Simulation summary

## gaseous La(iPrCp), name: (isopropylcyclopentadienyl)lanthanum
B2GP-PLYP-D3(BJ)//ωB97X-D3(BJ) results
remark: not checked against measurements; a ground state's spin is unsure; not a one-electron transition, so may not be a spectrum's first strong band
vertical ionization energy: 4.79 eV

## dissociation of (SiF₃)₂O⁺ into SiF₃O⁺ and SiF₃ in the gas phase, parent molecule: hexafluorodisiloxane
ωB97M-V//ωB97X-D3(BJ) results
remark: not checked against measurements
dissociation energy at 0 K: 5.92 eV

## amorphous-phase InGaZnO₄, Zn atom (neighbours O at 1.89, 1.94 and 2.08 Å; H at 1.66 Å; nearest metal Zn at 2.98 Å; 1.66 Å from the defect) at an O vacancy holding one H (charge -1; as H on metal; the missing O was bonded to 1 In and 3 Zn; nearest metals Zn at 1.7 Å, Zn at 1.9 Å, Zn at 2.6 Å, In at 3.1 Å and Ga at 3.3 Å)
HSE06 on r2SCAN geometries results
remark: such values missed their lab check; a learned potential made the glass; metals trap two of the electrons, and in HSE06 such forms are almost never as stable as charge +1
quadrupole coupling C_Q of ⁶⁷Zn: 23.5 MHz
field-gradient asymmetry η: 0.52

## molybdenum (Im3̄m, No. 229)
RPBE results
volume: 16 Å³/atom
experiment: volume = 15.58 Å³/atom (diffraction)

## Hf(NMe2)4 adsorbed on β-Si3N4(0001) with 6.0 NH2 and 6.0 NH per nm², coverage 0.67 per nm², intact
r2SCAN+rVV10 results
shortest hydrogen bond (N-H···N, from the surface's H to the acceptor): 2.31 Å
largest change in Hf-N bond length on adsorption: 0.013 Å

## bare Co(0001), reaction HfCl4 → HfCl3* + Cl* at a full inhibitor layer of aniline (bound by aniline → C6H6N* + ½ H2; 2.0 per nm²), less one molecule per cell,, 1.47 nm² cell
r2SCAN+rVV10 results
remark: an unconfirmed saddle
Bader charge of the reacting Hf atom at the transition state: 2.04 e
Bader charge of the reacting Cl atom at the transition state: -0.64 e

## a 2-atom W cluster on Cu(111), lowest form found, unreacted with the surface
GGA-PBEsol results
remark: the same calculation in r2SCAN+rVV10 missed its lab check
binding energy per atom against isolated adatoms (positive if bound): 1.92 eV
energy to detach one atom as an isolated adatom: 3.84 eV
energy per atom relative to the bulk metal: 3.65 eV
binding energy per atom against free atoms (positive if bound): 5.49 eV

## W(110) bearing 5.3 terrace Cl per nm², etch step *WOCl2 + *Cl → WOCl3(g) (the W is an adatom, and takes Cl from the terrace), 1.13 nm² cell
rev-vdW-DF2//r2SCAN+rVV10 results
remark: not checked against measurements
reaction energy (to the adsorbed products, before desorption): 0.32 eV
reaction energy (to the adsorbed product in its lowest form found): -0.01 eV

## single gas-phase pair of neutral He and Ti atoms, lowest electronic state found, relative to the separate atoms
scalar-relativistic Hartree-Fock results
remark: not checked against measurements
interaction energy (0.05 Å apart): 8935.5 eV
interaction energy (0.07 Å apart): 5686.7 eV
interaction energy (0.1 Å apart): 3383.7 eV
interaction energy (0.125 Å apart): 2395.9 eV
interaction energy (0.15 Å apart): 1787.0 eV
interaction energy (0.2 Å apart): 1096.4 eV

## H₃O⁺-mediated acid hydrolysis of SiCl₂(OH)-Cl at the silicon–chlorine bond in aqueous media, 3 further explicit waters, etchant at 1 mol/L, associative path
ωB97M-V/C-PCM//B3LYP-D4 results
remark: this method missed its lab check; the change with temperature is unreliable; probably too high, as the hydronium must stay beside the bond
log10 of the Eyring rate per bond in s⁻¹ (80 °C, 1 mol/L of etchant): -1.6
log10 of the Eyring rate per bond in s⁻¹ (160 °C, 1 mol/L of etchant): -1.0

## monoclinic hafnium dioxide, Cr at the Hf position, net spin 2 μB at charge 0 and 3 μB at charge -1
r²SCAN results
remark: the host also self-traps holes; such barriers missed their lab check, and real ones can be far lower
Marcus capture barrier (hole capture at charge -1): 0.01 eV

## Cu₄O₃ (Fddd, No. 70)
rev-vdW-DF2 results
remark: open d shells are described poorly without a U; only collinear orders in a small cell were searched
net magnetic moment per formula unit: 0.00 μB
largest atomic moment: 0.36 μB
experiment: Cu4O3 (I41/amd): ordered moment = 0.46 μB (for Cu, on Cu²⁺, the only magnetic site, by neutron diffraction, on a natural single crystal)

## zircon-type hafnium orthosilicate, B interstitial defect
DD-RSH-CAM results
remark: a lower state may be missing; a charge may not be stable; this method missed its lab check on levels
zero phonon line (hole capture at charge -2): 7.07 eV
relaxation energy (hole capture at charge -2): 1.67 eV
emission peak if radiative (hole capture at charge -2): 5.40 eV
emission width at 300 K (hole capture at charge -2): 0.86 eV

## amorphous GaZnO_x (Ga/Zn = 1/1), Zn atom (neighbours O at 1.88, 1.96 and 2.08 Å; nearest metal Ga at 2.58 Å; 2.09 Å from the defect) at an O vacancy (charge +1; the missing O was bonded to 2 Ga and 1 Zn; nearest metals Ga at 1.5 Å, Ga at 2.0 Å, Zn at 2.1 Å, Ga at 3.3 Å and Ga at 3.4 Å)
r²SCAN results
remark: not checked against measurements; a learned potential made the glass; the isotropic part lacks core polarization; this form is never the stable one in HSE06
isotropic ⁶⁷Zn hyperfine coupling: 214 MHz
principal ⁶⁷Zn hyperfine value (smallest in size): 199 MHz
principal ⁶⁷Zn hyperfine value (middle in size): 203 MHz
principal ⁶⁷Zn hyperfine value (largest in size): 239 MHz

## wurtzite cadmium(II) sulfide, B at the S position
DD-RSH-CAM results
remark: a further charge may be stable
highest stable charge: 3 e
lowest stable charge: -1 e

## N-for-O substitution in a monoclinic HfO₂(010) stack with Mo(110) electrodes on both sides, 1.4 Å from the electrode's outer plane at interface 1, at a site bonded to 2 Hf + 2 Mo, 9.4×10¹³ per cm²
HSE results
remark: one site in one model; not checked against measurements
formation energy at the electrode's Fermi level (against N2 molecules and O2 molecules): 2.01 eV